Calculated properties

QSGW predicts that ramsdellite TiO2 [Pnma] (+2% biaxial strain in the (100) plane) has a calculated Eg (direct) of 5.195 eV. When unstrained TiO2 (anatase, I41/amd) is measured, the smallest direct gap is 3.5 eV.
r2SCAN meta-GGA gives CaAl2O4 [P21/m] a calculated Eg (direct) of 5.858 eV.
HSE06 hybrid DFT gives Mg3Zn5S6Se2 [P3m1, No. 156] (on the lattice of Cd3Zn5S6Se2) a calculated Eg (direct) of 2.645 eV.
RS-DDH gives NO2 [P-1] a calculated Eg (direct) of 6.670 eV.
HSE06 hybrid DFT gives MgCdZn2S4 [I-4m2, No. 119] a calculated Eg (direct) of 2.000 eV.
HSE06 hybrid DFT gives wurtz-stannite Ag2CdGeS4 a calculated Eg (direct) of 1.805 eV and a median optical excitation energy of 6.707 eV. In experiments on Ag2CdGeS4 (orthorhombic, Pna2_1, Pna21), the band gap is 2.32 eV.
evGW@r2SCAN gives Cs2NiTeO6 [P-3m1, No. 164] (at 12 GPa) a calculated Eg (direct) of 5.123 eV.
HSE06 hybrid DFT gives Ca2BO3F [R-3c, No. 167] (on the lattice of Cd2BO3F) a calculated Eg (direct) of 5.300 eV.
r2SCAN+rVV10 gives In2GaPAs2 [Pm, No. 6] a calculated Eg (direct) of 0.230 eV.
rev-vdW-DF2 predicts that Ge2S3 [R-3, No. 148] has a calculated Eg (direct) of 0.401 eV.
HSE06 hybrid DFT gives Ga2Te5 [I4/m, No. 87] (+2% uniaxial strain along [100]) a calculated Eg (direct) of 1.748 eV. Experimentally, Ga2Te5 (I4/m) has a smallest direct gap of 1.36 eV (film, optical absorption corrected for scattering).
HSE06 hybrid DFT predicts that Mg3Nb6O11 [P-3m1, No. 164] (-0.75% biaxial strain in the (0001) plane) has a calculated Eg (direct) of 1.705 eV, an E_strained − E_unstrained of 1.809 meV/atom and a ⟨σ∥⟩ (tension positive) of -3.038 GPa.
DD-r2SCANH predicts that C10H16N2O3Se4 [C2/c] (on the lattice of C10H16N2O3S4) has a calculated Eg (direct) of 4.392 eV.
GLLB-SC predicts that C12O12Ru4S4 [I-43m, No. 217] (at 3 GPa) has a calculated Eg (direct) of 4.086 eV.
evGW@r2SCAN gives Sr3MoO6 [C2/m] (at 20 GPa) a calculated Eg (direct) of 5.040 eV and a median optical excitation energy of 10.84 eV.
HISS predicts that Sn2PtS6 [C2/m, No. 12] (at 6 GPa) has a calculated Eg (direct) of 2.429 eV and a direction-averaged hole mass mh (harmonic mean) of 0.502 m_0.
r2SCAN meta-GGA predicts that LaTaO4 [Pbca] has a calculated Eg (direct) of 2.716 eV.
rSCAN predicts that Sc3InGaN5 [Imm2, No. 44] has a calculated Eg (direct) of 1.521 eV.
PBE0 gives InSc4N5 [I4/m, No. 87] (-0.75% biaxial strain in the (001) plane) a calculated Eg (direct) of 3.193 eV.
HSE06 hybrid DFT predicts that AuInGeSe2S2 [C2, No. 5] (-0.8% uniaxial strain along [100]) has a calculated Eg (direct) of 1.764 eV, an E_strained − E_unstrained of 0.419 meV/atom and a uniaxial stress σ (positive in tension) of -0.609 GPa.
r2SCAN meta-GGA gives Sb3AlN2As2 [P3m1] a calculated Eg (direct) of 0.241 eV.
r2SCAN0 gives Rb2TiClBr5 [I4mm, No. 107] a calculated Eg (direct) of 3.732 eV and a median optical excitation energy of 10.14 eV.
MVS gives Pb2CdBeSe4 [P3m1] a calculated Eg (direct) of 1.326 eV.
PBE0 gives tetradymite-type Bi2Te2Se [R-3m] (+3% uniaxial strain along [11-20]) a calculated Eg (direct) of 0.983 eV. In experiments on unstrained Bi2Te2Se (kawazulite, rhombohedral tetradymite-type, R-3m), the band gap is 0.28 eV (295 K, infrared transmission).
HSE06 hybrid DFT gives Sr2Cu2CdO2Se2 [I4/mmm] (on the lattice of Sr2Cu2ZnO2Se2) (remark: doubtful) a calculated Eg (direct) of 1.756 eV.
HSE06 hybrid DFT gives Cs4ZnCdSb2H2 [Pm, No. 6] (+1% uniaxial strain along [001], other dimensions held) a calculated Eg (direct) of 1.887 eV.
r2SCAN meta-GGA gives Cd2Hg3S4Se [Imm2, No. 44] a calculated Eg (direct) of 0.302 eV.
rVV10 gives C16H4Cl4N4 [P-1, No. 2] (at 0.5 GPa) a calculated Eg (direct) of 1.560 eV.
HSE06 hybrid DFT gives YLu2TaO7 [Cmcm, No. 63] (+1.5% biaxial strain in the (001) plane) a calculated Eg (direct) of 5.009 eV, an E_strained − E_unstrained of 5.397 meV/atom and a ⟨σ∥⟩ (tension positive) of 4.615 GPa.
DFT-LDA gives CIF3 [Cmc21, No. 36] a calculated Eg (direct) of 3.379 eV.
HSE06 hybrid DFT predicts that Sr2HfPtO6 [C2/m] (at 5 GPa) has a calculated Eg (direct) of 3.704 eV.
HSEsol gives HfZrSiO6 [P3m1, No. 156] (on the lattice of HfZrTiO6) a calculated Eg (direct) of 3.843 eV.